DFT results

Calculations on CaZrO3 (R-3, no. 148) with MACE-MPA-0 (machine-learned potential) yield a volume of 14 Å³ per atom. When CaZrO3 (Pm-3m) is measured, the volume is 12.99 Å³/atom (diffraction).

With MACE-MPA-0 (machine-learned potential), we obtain for Zn2SnSiP4 (I-4, no. 82) a volume of 21 Å³ per atom.